DFT results

Calculations on a neutral gold-on-yttrium antisite defect in Y2Au3AgGa4 in P-4m2, #115 (30-atom supercell, elemental reference states) with DFT-r2SCAN yield a defect formation energy of 3.52 eV.
Calculations on a neutral zinc vacancy defect (site 2 of 5) in CdZn5S5Se in Cm, #8 (supercell of 36 atoms) with AM05 yield a calculated widest gap near the Fermi level of 1.914 eV and a calculated gap between filled and empty levels of 0.000 eV.
With DFT-PBEsol, we obtain for HgAlGaTe2Se2 in P1 a hole mass (harmonic mean over directions) of 0.251 m_e, a shear modulus (Hill average) of 18.03 GPa, a Young's modulus (Hill average) of 45.63 GPa, a highest zone-centre vibration of the computed cell of 355.3 cm⁻¹, an energy of mixing from HgGa2Te2Se2 and HgAl2Te2Se2 in the P1 structure of 2.752 meV/atom and a Poisson's ratio (Hill average) of 0.265.
Calculations on Sr2Pd6Sn in C2/m with SG4 yield a density of states within about 0.4 eV of the Fermi level of 0.375 states/eV per atom.
With DFT-r2SCAN, we obtain for a sulfur atom occupying a fluorine lattice site (2-fold site) in LiTl4F5 in I4/m, #87 (1 in every 15 substituted) a calculated widest gap near the Fermi level of 1.903 eV and a calculated gap between filled and empty levels of 0.000 eV.
Calculations on the (010) surface of In3Al2P5 in Cm (8.1 Å film) with DFT-HSE06 yield a calculated band gap of 2.12 eV. As measured, In3Al2P5 (alloy, P63mc) has a band gap of 2.23 eV (nanostructure, 300 K, photoluminescence).
With optB88-vdW, we obtain for YZrHCl (11-20) in R3m, #160 (7.0 Å thick film) an electron affinity of 2.98 eV.
With r²SCAN+rVV10, we obtain for an isolated sheet of ScSbSe2Te in Cm, #8 (2-layer-thick film) (remark: doubtful: the gap is so narrow that the bands may be inverted) a mean electron mass of 0.35 electron masses.
With SevenNet-0+D3(BJ) (machine-learned potential), we obtain for the (010) surface of Sr2OTe in Cmcm (14.6 Å film) a surface energy of 0.50 J/m².
Calculations on Co3Ni (11-20) in R-3m, #166 (4.9 Å thick film) with HSE03 yield a density of states within about 0.2 eV of the Fermi level of 0.273 states/eV per atom, a spin polarisation near the Fermi level of 8.36 % and a largest spin moment on one atom of 2.206 μB.
Calculations on a neutral aluminum vacancy defect in CaPt2AlGe in P4/nmm, #129 (30-atom supercell, elemental reference states) with DFT-HSE06 (remark: doubtful: it includes the strain energy of another functional's geometry) yield a defect formation energy of 2.43 eV.
Calculations on YClBr2 in C2/m, #12 with optB88-vdW yield a volume of 31.4 Å³ per atom.
Calculations on a silicon atom occupying a tin lattice site in Ag2Sn in C2/m, #12 (1 in every 12 substituted) with DFT-PBEsol yield a substitution energy of 0.71 eV.
With rVV10, we obtain for CaAuSb (11-20) in P63mc, #186 (7.0 Å thick film) (remark: doubtful: it includes the strain energy of another functional's geometry) a surface energy of 0.80 J/m².
With DFT-r2SCAN, we obtain for ordered Hf0.5Zr0.5Pd2In (11-20) in P-6m2, #187 (8.9 Å thick film) a density of states within about 0.2 eV of the Fermi level of 0.672 states/eV per atom.
Calculations on a neutral copper-on-aluminum antisite defect in Pt3AgCu2Al2 in Pmmm, #47 (32-atom supercell, elemental reference states) with DFT-PBEsol yield a defect formation energy of 1.42 eV.